First-principles data

SevenNet-l3i5 (machine-learned potential) run on monoclinic Sb2AlGaN4 [Pm] finished: bulk modulus = 75 GPa
LDA run on rhombohedral CuGaAsCl [R3m] (remark: doubtful) finished: mean Fermi velocity = 6.111 10⁵ m/s
Stillinger-Weber (force field) run on zinc-blende ZnS, (111)-plane biaxial strain: -1% finished: lowest optical phonon at the zone centre (negative if imaginary) = 475.2 cm⁻¹
PBEsol run on orthorhombic MoAl intermetallic [Cmmm] finished: density of states within about 0.2 eV of the Fermi level = 0.562 states/eV per atom, mean Fermi velocity = 6.149 10⁵ m/s
LDA run on Cu2AgIn [F-43m] finished: density of states within about 0.2 eV of the Fermi level = 0.265 states/eV per atom, mean Fermi velocity = 12.90 10⁵ m/s
PBE+D3 run on rock-salt SrO [Fm-3m] (remark: doubtful) finished: volume = 17.1 Å³/atom [lab value: volume 17.18 Å³/atom (diffraction)]
rev-vdW-DF2 run on rhombohedral Sn3Ge2C9 [R3m], 0.5 GPa finished: density of states within about 0.4 eV of the Fermi level = 0.123 states/eV per atom
PBE run on V2CO [R-3m] finished: density of states within about 0.2 eV of the Fermi level = 0.530 states/eV per atom, mean Fermi velocity = 4.002 10⁵ m/s
PBE run on cubic TaSTe [F-43m] (remark: doubtful: the average over energy may be far from the value at the Fermi level itself, and can even change the other way) finished: density of states within about 0.4 eV of the Fermi level = 0.651 states/eV per atom
PBEsol run on trigonal magnesium manganese zinc oxide Mg3MnZn2O6 [P3m1], P3m1 site ordering, fraction of unlike pairs = 0% finished: magnetic moment = 0.41 μB/atom
PET-MAD-S 1.6+D3(BJ) (machine-learned potential) run on Mg2Si [Fm-3m] finished: shear modulus (Hill average) = 51.44 GPa, Young's modulus (Hill average) = 121.2 GPa, elastic constant C11 = 132.7 GPa, elastic constant C12 = 27.68 GPa, elastic constant C44 = 50.75 GPa, Poisson's ratio (Hill average) = 0.178 [lab value: shear modulus 47.6 GPa (Voigt average from measured stiffnesses), Young's modulus 110 GPa (resonant ultrasound), C11 121 GPa, C12 22 GPa (300 K), C44 46.4 GPa, Poisson's ratio 0.18]
PBEsol run on tin telluride SnTe, 2D sheet, ΔL/L0 = +1.5% along the in-plane direction orthogonal to a shortest lattice vector, other dimensions clamped (remark: doubtful: the k-points may have missed a band edge, or a crossing of bands) finished: calculated band gap = 0.59 eV